{"compound": "magnetite (ferroferric oxide)", "method": "BEEF-vdW", "formation energy [eV per atom]": -1.32, "experimental value": "formation enthalpy -1118.4 kJ/mol (magnetite, α, 298 K)"}
{"compound": "wurtzite-stannite CdCu₂S₄Si", "method": "MS2", "formation energy [eV per atom]": -0.48}
{"compound": "Ni3Ti-type Pd₃Zr", "method": "vdW-DF2", "formation energy [eV per atom]": -0.77, "experimental value": "formation enthalpy -0.8747 eV/atom (powder, direct synthesis calorimetry)"}
{"compound": "Ta3N5", "space_group": "Cmcm", "method": "rVV10", "formation energy [eV per atom]": -1.12, "experimental value": "formation enthalpy -849.8 kJ/mol (powder, high-temperature oxide melt drop solution calorimetry)"}
{"compound": "lead hexaferrite (PbFe₁₂O₁₉)", "method": "r2SCAN+U, corrected for spin-orbit coupling", "formation energy [eV per atom]": -1.65}
{"compound": "Ga₃Nb₅", "space_group": "I4/mcm, tetragonal", "method": "optB88-vdW", "formation energy [eV per atom]": -0.30, "experimental value": "formation enthalpy -212 kJ/mol (give or take 0.018, by direct synthesis calorimetry)"}
{"compound": "beta-caesium sulfate", "method": "PBEsol", "formation energy [eV per atom]": -1.97, "experimental value": "formation enthalpy -2.137 eV/atom (orthorhombic)"}
{"compound": "Al₂Gd", "space_group": "Fd-3m, cubic", "method": "vdW-DF-cx", "formation energy [eV per atom]": -0.55}